Computed values

Q: What does PBE give for cesium silicofluoride in #225 (remark: without LO-TO splitting)?
A: The highest optical phonon frequency at Γ is 683 1/cm.
In the lab, Cs2SiF6 (Fm-3m) shows a highest zone-centre phonon of 723 cm⁻¹ (powder, infrared absorption in Nujol mull).

Task: estimate the PBE result for AuAlO2 in R-3m (remark: without LO-TO splitting).
Answer: highest optical phonon frequency at Γ 675 1/cm

Q: What does MACE-MPA-0 (machine-learned potential) give for Ca2CdZn2O5 in #160 (remark: without LO-TO splitting)?
A: The highest optical phonon frequency at Γ is 530 1/cm.

Task: estimate the PBEsol result for RbLuAsI in #160 (remark: without LO-TO splitting).
Answer: highest optical phonon frequency at Γ 171 1/cm

Q: What does PET-OMat-S (machine-learned potential) give for HfZr3O8 in #25 ((010) in-plane biaxial strain of +3%, no out-of-plane cell relaxation) (remark: without LO-TO splitting)?
A: The highest optical phonon frequency at Γ is 674 1/cm.

Task: estimate the Stillinger-Weber (force field) result for HgZnSeTe in #160 (remark: without LO-TO splitting).
Answer: highest optical phonon frequency at Γ 306 1/cm

Q: What does GFN1-xTB (tight binding) give for Ga3AlN4 in P-43m (-0.8% biaxial strain in the (001) plane) (remark: without LO-TO splitting)?
A: The highest optical phonon frequency at Γ is 481 1/cm.

Task: estimate the rigid-ion Morse (force field) result for MgSiO3 in Imm2 (remark: without LO-TO splitting).
Answer: highest optical phonon frequency at Γ 954 1/cm
In experiments on MgSiO3 (R-3), the highest zone-centre phonon is 802 cm⁻¹ (powder, 293 K, Raman spectroscopy).

Q: What does PBEsol give for Ca2Sc2CAs2 in #187 (under uniaxial strain of +1.2% in the [0001] direction) (remark: without LO-TO splitting)?
A: The highest optical phonon frequency at Γ is 398 1/cm.

Q: What does PBE give for Rb2TaNbO6 in #225 (using the K2TaNbO6 cell parameters) (remark: without LO-TO splitting)?
A: The highest optical phonon frequency at Γ is 861 1/cm.

Task: estimate the PET-OMat-S (machine-learned potential) result for In2AlN2Sb in Pm (remark: without LO-TO splitting).
Answer: highest optical phonon frequency at Γ 772 1/cm

Task: estimate the EAM (force field) result for Pd2CuAg in #12 (remark: without LO-TO splitting).
Answer: highest optical phonon frequency at Γ 213 1/cm

Task: estimate the vdW-DF result for ZnTaO3 in Pm-3m (remark: without LO-TO splitting).
Answer: highest optical phonon frequency at Γ 519 1/cm

Q: What does PET-MAD-S 1.6 (machine-learned potential) give for MgInGa in #119 (remark: without LO-TO splitting)?
A: The highest optical phonon frequency at Γ is 235 1/cm.

Task: estimate the PET-MAD-S 1.6 (machine-learned potential) result for Sn3Si5 in #156 (remark: without LO-TO splitting).
Answer: highest optical phonon frequency at Γ 456 1/cm

Q: What does SevenNet-0 (machine-learned potential) give for CaCo2ZrO6 in #123 (remark: without LO-TO splitting)?
A: The highest optical phonon frequency at Γ is 691 1/cm.

Q: What does MACE-MPA-0 (machine-learned potential) give for ZnAl2P2I2 in #5 (remark: without LO-TO splitting)?
A: The highest optical phonon frequency at Γ is 437 1/cm.

Task: estimate the PBEsol result for aluminum orthoniobate in #115 (remark: without LO-TO splitting).
Answer: highest optical phonon frequency at Γ 719 1/cm

Q: What does AM05 give for Pb2SeTe in #166 (remark: without LO-TO splitting)?
A: The highest optical phonon frequency at Γ is 126 1/cm.

Q: What does PBEsol give for a 2D form of SnSeTe (remark: without LO-TO splitting)?
A: The highest optical phonon frequency at Γ is 222 1/cm.

Q: What does PBE give for hexagonal diamond Sn in P63/mmc (remark: without LO-TO splitting)?
A: The highest optical phonon frequency at Γ is 179 1/cm.
In the lab, Sn (β-Sn, I41/amd) shows a highest zone-centre phonon of 132.5 cm⁻¹ (Γ5 mode, neutron scattering).

Task: estimate the RPBE result for Ba2OBr2 in #65 (remark: without LO-TO splitting).
Answer: highest optical phonon frequency at Γ 337 1/cm

Q: What does rigid-ion Morse (force field) give for alpha-quartz germanium(IV) oxide in #154 (remark: without LO-TO splitting)?
A: The highest optical phonon frequency at Γ is 1041 1/cm.
When it is measured, the highest zone-centre phonon is 960 cm⁻¹ (Raman).

Q: What does r²SCAN give for In4P2AsSb in #6 (remark: without LO-TO splitting)?
A: The highest optical phonon frequency at Γ is 303 1/cm.